DFT results

Formula & Symmetry & Case & Functional & Remark & Result & lab value \\
\hline
Al₃RuSn₂Y₃ & No. 189 & on the lattice of Sc3RuAl3Sn2 & HISS & - & electronic density of states near the Fermi level (within about 0.2 eV) 0.198 states/eV per atom & - \\
AsCu₃Mg₂ & No. 166 & - & MS-PBEl & - & mean atomic volume 14.9 Å^3/atom & - \\
ordered CdGe₀.₅Si₀.₅AsP & No. 5 & - & r2SCAN & - & conduction-band effective mass 0.10 m_0 & - \\
CdS₇Zn₆ & No. 160 & - & PET-OMat-S (machine-learned potential) & - & lowest optical phonon frequency at Γ (imaginary shown as negative) 32.62 cm^-1 & - \\
ordered Sn₀.₅Ge₀.₅Se₀.₅Te₀.₅ & No. 11 & -1% uniaxial strain along [010] & LDA & - & E(ε) − E(0) 0.505 meV per atom; σ_uniaxial (tensile > 0) -0.615 GPa & - \\
Ba₂FN & No. 166 & at 4 GPa & GW (G0W0 from PBE) & - & calculated band gap Eg 1.68 eV & - \\
Zr2TiVN4 & I4/mmm & - & PBEsol & not the ground state & electronic density of states near the Fermi level (within about 0.2 eV) 0.576 states/eV per atom; spin polarization near the Fermi level 29.57 %; GH 162.7 GPa; Hill Young's modulus EH 404.0 GPa; C11 547.8 GPa; C12 104.9 GPa & - \\
CHf₂Se & No. 166 & - & PBEsol & - & Poisson's ratio (Hill) 0.246; longitudinal sound speed in the polycrystalline material 5.047 km/s; polycrystalline transverse sound velocity 2.928 km/s; elastic Debye temperature θD 386.5 K & - \\
Cl₂F₂KTi & No. 123 & - & BLYP & - & net magnetic moment μ 0.17 μB/atom & - \\
CdHgS2 & P3m1 & +1.2% biaxial strain in the (0001) plane & HSE06@PBE & - & calculated min. direct gap 1.131 eV & - \\
ordered Mg₀.₅Cd₀.₅S₀.₂₅Se₀.₇₅ & No. 156 & +1% biaxial strain in the (11-20) plane & PBEsol & without LO-TO splitting & highest phonon wavenumber at q = 0 (without LO–TO splitting) 345 cm^-1 & - \\
Ta2WVC4 & Amm2 & - & PBEsol & - & calculated band gap Eg 0.00 eV & - \\
MoO₆SiSn₂ & No. 146 & - & r²SCAN+rVV10 & - & formation energy from the elements -1.96 eV atom⁻¹ & - \\
BeHgS₂Se₂Zn₂ & No. 3 & - & r²SCAN-L & - & directionally averaged hole effective mass (harmonic mean) 0.324 m_0; energy relative to the composition-weighted average of HgZn₃S₂Se₂ and HgBe₃S₂Se₂ in their Cmm2 forms -1.013 meV per atom & - \\
AgGa₃ & No. 123 & - & HSE06 & - & formation energy from the elements 0.04 eV atom⁻¹ & - \\
ordered Ba₀.₅Sr₀.₅Rh₂GeAs & No. 38 & - & PET-OMAD-S (machine-learned potential) & - & incompressibility 64 GPa & - \\
Fe₂IrRuSn₄Sr₂ & No. 21 & - & PET-OMat-S (machine-learned potential) & - & formation energy from the elements -0.17 eV atom⁻¹ & - \\
Ac₂H₄S & No. 166 & - & r2SCAN & doubtful & conduction-band effective mass 0.70 m_0 & - \\
NaGaIn2Cl6 & R-3 & - & r²SCAN+SOC & doubtful & directionally averaged hole effective mass (harmonic mean) 1.297 m_0 & - \\
rock salt HfN & No. 225 & +1% biaxial strain in the (111) plane & HSE06 & - & calculated band gap Eg 0.00 eV & unstrained HfN (Fm-3m): band gap 0 eV (a metal, no gap) \\
MgNZr₃ & No. 221 & - & vdW-DF & - & electronic density of states near the Fermi level (within about 0.2 eV) 0.516 states/eV per atom & - \\
Rh2Ir & Immm & - & LDA & - & calculated band gap Eg 0.00 eV & - \\
CaO₃Zr & No. 148 & - & r²SCAN+D3(BJ) & - & formation energy from the elements -3.62 eV atom⁻¹ & CaO3Zr (Pnma): formation enthalpy -1767 kJ/mol (298 K, Kubaschewski's thermochemical tables) \\
AlGaTe₃ & No. 155 & - & PBEsol & - & calculated band gap Eg 0.00 eV & - \\